Formula & Symmetry & System & Theory & Remark & Result & experiment \\
\hline
Zr2LaKO6 & #38 & - & DFT-LDA & - & theoretical band gap 3.11 eV & - \\
ordered AlP0.5As0.5 & #156 & - & GFN1-xTB (tight binding) & without LO-TO splitting & top optical phonon 418 cm-1 & - \\
rock-salt TaC & Fm-3m & - & r²SCAN+rVV10 & - & volume 11.1 Å³/atom & volume = 11.04 Å³/atom (diffraction) \\
CrB-type CaSi & Cmcm & - & DFT (PBEsol) & - & lattice constant a 4.477 Å; lattice constant b 10.66 Å; lattice constant c 3.867 Å; density 2.453 g/cm³; mean distance to the nearest neighbour 2.741 Å; shortest distance from Si to its first shell of neighbours 2.431 Å & a = 4.59, b = 10.795, c = 3.91 Å (diffraction, on the paper's own axes), density = 2.39 g/cm³ \\
MnCl2 & C2/m & +1.5% shear strain between [100] and [010] & DFT-LDA & - & largest spin moment on one atom 4.305 μB & - \\
CrGeO3 & R-3 & - & r2SCAN meta-GGA & - & largest spin moment on one atom 2.718 μB & - \\
ZrS2 & #29 & - & r2SCAN meta-GGA & - & density 4.250 g/cm³; mean distance to the nearest neighbour 2.540 Å; lattice constant a 6.431 Å; lattice constant b 6.107 Å; lattice constant c 6.181 Å; mean distance from the Zr site to its 7 nearest neighbours 2.633 Å & ZrS2 (phase not stated): density = 3.87 g/cm³ (hexagonal) \\
full-Heusler NbFe2Al & Fm-3m & - & DFT (PBE) & - & shear modulus (Hill average) 127.9 GPa; Young's modulus (Hill average) 319.4 GPa; elastic constant C11 385.7 GPa; elastic constant C12 125.4 GPa; elastic constant C44 126.4 GPa & - \\
Ga4CdZnO8 & #216 & - & r2SCAN meta-GGA & - & volume 11.0 Å³/atom & - \\
cubic Laves phase Fe2Zr & - & -1.5% uniaxial strain along [110] & DFT (PBE) & - & net moment 1.02 μB/atom & unstrained Fe2Zr (C15, Fd-3m): saturation moment per atom = 1.07 μB (4.2 K) \\
Ga3PAs2 & #186 & +0.8% biaxial strain in the (10-10) plane & LAK & - & hole mass (harmonic mean over directions) 0.215 m_e & - \\
ordered In0.5Ga0.5As & #156 & -1.5% biaxial strain in the (11-20) plane & DFT (PBE) & - & strain normal to the (11-20) plane 1.102 % & - \\
PdPtSi & #216 & on the lattice of PtNiSi & DFT (PBE) & - & lowest optical phonon at the zone centre (negative if imaginary) 212.3 cm⁻¹ & - \\
Al8In2P5Sb5 & #8 & +4.5% uniaxial strain along [010] & r2SCAN meta-GGA & - & hole mass (harmonic mean over directions) 0.365 m_e; energy relative to the unstrained cell 14.77 meV/atom; uniaxial stress, positive in tension 4.022 GPa & - \\
TeSe5 & C2 & +2.4% biaxial strain in the (001) plane & PBE+D3(BJ) & - & lattice constant a 14.48 Å; lattice constant b 8.375 Å; lattice constant c 5.201 Å; density 5.501 g/cm³; mean distance to the nearest neighbour 2.477 Å; shortest distance from Te to its first shell of neighbours 2.611 Å & - \\
CaCdCl4 & - & 2D slab & rSCAN & - & electron affinity 3.88 eV & - \\
GaCaLiAs2 & #156 & -1.2% biaxial strain in the (0001) plane & DFT (PBE) & - & volume 21.6 Å³/atom & - \\
β-BiI & C2/m & +3% biaxial strain in the (001) plane & HSE06 hybrid DFT & - & theoretical smallest direct gap 0.855 eV & unstrained BiI (C2/m): band gap = 0.09 eV (ARPES) \\
TaTiScO6 & #102 & - & MACE-MPA-0+D3(BJ) (machine-learned potential) & without LO-TO splitting & top optical phonon 828 cm-1 & - \\
Mn2SbPb & #187 & - & MS2 & - & net moment 1.71 μB/atom & - \\
δ-HfN & - & - & DFT (PBE) & - & density of states within about 0.2 eV of the Fermi level 0.298 states/eV per atom; mean Fermi velocity 11.15 10⁵ m/s; shear modulus (Hill average) 155.6 GPa; Young's modulus (Hill average) 392.1 GPa; elastic constant C11 599.6 GPa; elastic constant C12 109.4 GPa & shear modulus = 202 GPa (cubic), Young's modulus = 464 GPa (NaCl type), C11 = 679 GPa (rock salt), C12 = 119 GPa (295 K, neutron scattering) \\
NiPdCoFe3 & #38 & - & DFT (PBEsol) & - & volume 11.6 Å³/atom & - \\
BeCo2O3 & Imm2 & - & DFT (PBE) & - & volume 9.7 Å³/atom & - \\
TaNbN2 & Pmm2 & - & PET-OMat-S (machine-learned potential) & - & energy of formation -1.17 eV/atom & - \\